Calculated properties

Task: estimate the DFT-PBE result for Mn3Co3BeB2 (P-6).
Answer: volume per atom 9.6 Å³/atom

Task: estimate the DFT (r2SCAN) result for Ca<sub>2</sub>Ag (Pnma).
Answer: volume per atom 30.5 Å³/atom

Task: estimate the r²SCAN+rVV10 result for FeCl2F (Immm).
Answer: volume per atom 19.3 Å³/atom

In the lab, ZrCl2 (R3m) shows a volume of 21.33 Å³/atom (diffraction).
Task: estimate the DFT (r2SCAN) result for 3R-ZrCl2 (R3m).
Answer: volume per atom 22.6 Å³/atom

Task: estimate the DFT-PBE result for Ba<sub>2</sub>IrH<sub>5</sub> (I4mm).
Answer: volume per atom 16.5 Å³/atom

Q: What does DFT-PBE give for CaBe<sub>2</sub>GeSi (P4/nmm)?
A: The volume per atom is 15.3 Å³/atom.

Task: estimate the HSEsol result for RbNaGa<sub>2</sub>Te<sub>4</sub> (C222).
Answer: volume per atom 31.6 Å³/atom

Task: estimate the DFT (r2SCAN) result for Hf<sub>2</sub>Zr<sub>3</sub>Sb<sub>3</sub> (P6<sub>3</sub>/mcm).
Answer: volume per atom 22.2 Å³/atom